crystal; symmetry; case; method; remark; atomic volume [Å³ per atom]; expt.
BeSnPbSe3; P2_1/m; -; PBEsol; -; 25.8; -
SnGe5; P2_1/m; biaxial ε∥ = +1.5%, (001) plane; MACE-MPA-0 (machine-learned potential); -; 25.7; -
Mg2RhAl3; R-3m; at 5 GPa; PBEsol; -; 15.8; -
skutterudite Ru4CeSb12; -; -; rev-vdW-DF2; -; 24.8; -
Sn3Hg3Se4Te2; C2/m; -; PBEsol; -; 26.1; -
RuCo2CuNiAl5; Amm2; -; r2SCAN; -; 12.1; -
Sn3SSeTe; C2; -; PBEsol; doubtful: it relaxed to a cell whose proportions differ from the given one's by over 8%; 27.0; -
CoPd5Mn2; P3m1; -; SevenNet-l3i5 (machine-learned potential); -; 14.9; -
Al3Tl2In2P7; R3m; -; SevenNet-0 (machine-learned potential); -; 24.6; -
D022 VPd3; I4/mmm; -; PBEsol; not the ground state; 14.0; volume 14.34 Å³/atom (diffraction)
TaCs3SeTe3; R3m; -; PBEsol; -; 44.9; -
ordered Zr0.5Ti0.5Ir3; Fm-3m; under uniaxial strain of +1.6% in the [001] direction; PBEsol; -; 14.8; -